r²SCAN+D3(BJ) predicts that Hf₃Te₂ [#139] (+4.5% uniaxial strain along [100], other dimensions held) (remark: without LO-TO splitting) has a highest phonon wavenumber at q = 0 (without LO–TO splitting) of 178 cm⁻¹.

r²SCAN+rVV10 predicts that Pt₄TeS₃ [#6] (remark: without LO-TO splitting) has a highest phonon wavenumber at q = 0 (without LO–TO splitting) of 339 cm⁻¹.

DFT-r2SCAN gives Hf₂Zr₂As [#164] (remark: without LO-TO splitting) a highest phonon wavenumber at q = 0 (without LO–TO splitting) of 249 cm⁻¹.

r²SCAN+D3(BJ) gives NaLi₂BrI₂ [#139] (at 3 GPa) (remark: without LO-TO splitting) a highest phonon wavenumber at q = 0 (without LO–TO splitting) of 222 cm⁻¹.

DFT-r2SCAN predicts that Ga₂InNSb₂ [#44] (remark: without LO-TO splitting) has a highest phonon wavenumber at q = 0 (without LO–TO splitting) of 587 cm⁻¹.

DFT-PBEsol gives Ga₄P₂AsSb [#156] (+1% uniaxial strain along [1-100]) (remark: without LO-TO splitting) a highest phonon wavenumber at q = 0 (without LO–TO splitting) of 358 cm⁻¹.

DFT-r2SCAN predicts that In3AlAsSb3 [R3m] (remark: without LO-TO splitting) has a highest phonon wavenumber at q = 0 (without LO–TO splitting) of 315 cm⁻¹.

DFT-r2SCAN predicts that lutetium(III) sulfide (Lu₂S₃) [#70] (on the lattice of Y2S3) (remark: without LO-TO splitting) has a highest phonon wavenumber at q = 0 (without LO–TO splitting) of 299 cm⁻¹. Measurements on Lu2S3 (R-3c) find a highest zone-centre phonon of 312 cm⁻¹ (doped, highest Raman peak).